PS4 (P1) by r2SCAN+D4 => ΔEf -0.1 eV/atom
FePd (Fd-3m) by DFT (r2SCAN) => ΔEf 0.0 eV/atom
rock-salt BaS (Fm-3m) by HSEsol => ΔEf -2.3 eV/atom [expt.: formation enthalpy -460 kJ/mol (298 K, tabulated standard enthalpy)]
CaC2 (I4/mmm) by DFT (r2SCAN) => ΔEf -0.1 eV/atom [expt.: formation enthalpy -62.7 kJ/mol, or -0.217 eV/atom (298 K)]
Ga4SiSe4 (I-4) by DFT-PBE => ΔEf -0.5 eV/atom
Cs2PbSnI6 (Fm-3m) by HSEsol => ΔEf -1.0 eV/atom
TbAgAs2 (P4/nmm) by r2SCAN+rVV10 => ΔEf -0.9 eV/atom
BiSnO2Br (I4mm) by r2SCAN+rVV10 => ΔEf -1.3 eV/atom
Zr3Os4Si2 (P-6) by DFT-PBE => ΔEf -0.6 eV/atom
NaCuZnS2 (P3m1) by DFT-PBE => ΔEf -0.7 eV/atom
PtPoO4 (P21/c) by r2SCAN+rVV10 => ΔEf -0.9 eV/atom
ScSbO3 (R-3) by optB86b-vdW => ΔEf -2.5 eV/atom
K2HfCl6 (I4/m) by r2SCAN+rVV10 => ΔEf -2.3 eV/atom [expt.: K2HfCl6 (Fm-3m): formation enthalpy -1957 kJ/mol (298 K)]
PrCu2O4 (C2/c) by DFT-PBE => ΔEf -1.6 eV/atom
V2OSe2 (I4/mmm) by r2SCAN+rVV10 => ΔEf -1.5 eV/atom
Rb3FeO3 (C2/m) by DFT (r2SCAN) => ΔEf -1.6 eV/atom